{"compound": "CeP2RbS6", "space_group": "P21/c, No. 14", "method": "r²SCAN+rVV10", "V/N [Å³ per atom]": 24.7}
{"compound": "BiCuGdO4", "space_group": "I4mm, No. 107", "method": "r²SCAN+U+rVV10", "V/N [Å³ per atom]": 13.3}
{"compound": "Mn3Pd12Al", "space_group": "P4/mmm", "method": "r2SCAN", "V/N [Å³ per atom]": 14.8}
{"compound": "H5K3Pd", "space_group": "P4/mbm, No. 127", "method": "r2SCAN", "V/N [Å³ per atom]": 17.4, "measured": "volume 17.83 Å³/atom (diffraction)"}
{"compound": "Na2EuO3", "space_group": "C2/c", "method": "r2SCAN", "V/N [Å³ per atom]": 13.8}
{"compound": "Al2FeZr6", "space_group": "P-62m, No. 189", "method": "r2SCAN", "V/N [Å³ per atom]": 20.3, "measured": "volume 20.29 Å³/atom (diffraction)"}
{"compound": "CoNbTi3", "space_group": "C2/m, No. 12", "method": "r2SCAN", "V/N [Å³ per atom]": 15.8}
{"compound": "AgLa2Zn7", "space_group": "P-4m2, No. 115", "method": "r2SCAN", "V/N [Å³ per atom]": 19.7}